First-principles data

Crystal & Symmetry & Method & Remark & Result & expt. \\
\hline
AlInN$_2$ & #166 & PET-MAD-S 1.6 (machine-learned potential) & - & C$_{44}$ 126.3 GPa; VRH Poisson's ratio 0.253; longitudinal wave speed c$_L$ in a polycrystal 7.695 km s⁻¹; transverse elastic wave velocity in the polycrystal 4.428 km s⁻¹; Debye temperature from elastic wave velocities 671.3 K & - \\
geikielite (MgO$_3$Ti) & - & rigid-ion Morse (force field) & - & C$_{44}$ 56.63 GPa; VRH Poisson's ratio 0.293; longitudinal wave speed c$_L$ in a polycrystal 8.454 km s⁻¹; transverse elastic wave velocity in the polycrystal 4.571 km s⁻¹; Debye temperature from elastic wave velocities 692.1 K & longitudinal speed of sound = 8.38 km/s (ilmenite structure, polycrystal), transverse speed of sound = 4.49 km/s (ilmenite structure, polycrystal), Debye temperature = 687 K (from elastic constants, from the density and sound velocities measured by Liebermann) \\
PbSi$_5$Sn$_2$ & #111 & SevenNet-0 (machine-learned potential) & - & C$_{44}$ 19.30 GPa; VRH Poisson's ratio 0.366; longitudinal wave speed c$_L$ in a polycrystal 4.166 km s⁻¹; transverse elastic wave velocity in the polycrystal 1.917 km s⁻¹; Debye temperature from elastic wave velocities 215.7 K & - \\
As$_2$KMnRu & #119 & PET-OMat-S (machine-learned potential) & - & C$_{44}$ 18.58 GPa & - \\
BiIn$_2$LaO$_6$ & #164 & MACE-MPA-0 (machine-learned potential) & - & C$_{44}$ 57.46 GPa; VRH Poisson's ratio 0.340; longitudinal wave speed c$_L$ in a polycrystal 5.149 km s⁻¹; transverse elastic wave velocity in the polycrystal 2.535 km s⁻¹; Debye temperature from elastic wave velocities 337.2 K & - \\
GaInSeTe & #164 & MACE-MPA-0+D3(BJ) (machine-learned potential) & - & C$_{44}$ 8.08 GPa; VRH Poisson's ratio 0.270 & - \\
fcc Ir & Fm-3m & PBE & - & C$_{44}$ 255.5 GPa; VRH Poisson's ratio 0.246; longitudinal wave speed c$_L$ in a polycrystal 5.310 km s⁻¹; transverse elastic wave velocity in the polycrystal 3.083 km s⁻¹; Debye temperature from elastic wave velocities 417.3 K & C44 = 256 GPa (single crystal, 300 K), Poisson's ratio = 0.26 (fcc, 293 K), longitudinal speed of sound = 5285 m/s (polycrystal, 293 K), transverse speed of sound = 3050 m/s (fcc), Debye temperature = 430 K (fcc) \\
AsCd$_2$I & #156 & PET-OMAD-S+D3(BJ) (machine-learned potential) & - & C$_{44}$ 1.14 GPa; VRH Poisson's ratio 0.401 & - \\
GeRu$_4$Si$_3$ & #146 & MACE-MPA-0 (machine-learned potential) & - & C$_{44}$ 97.11 GPa & - \\
CHfN$_2$Zr$_2$ & #164 & MACE-MPA-0 (machine-learned potential) & - & C$_{44}$ 175.5 GPa & - \\
GeMgN$_2$ & #156 & PBE+D3(BJ) & doubtful & C$_{44}$ 50.48 GPa; VRH Poisson's ratio 0.276; longitudinal wave speed c$_L$ in a polycrystal 7.032 km s⁻¹; transverse elastic wave velocity in the polycrystal 3.910 km s⁻¹; Debye temperature from elastic wave velocities 562.1 K & - \\
AlAs$_3$In$_2$ & #164 & PET-OMAD-S (machine-learned potential) & - & C$_{44}$ 41.17 GPa & - \\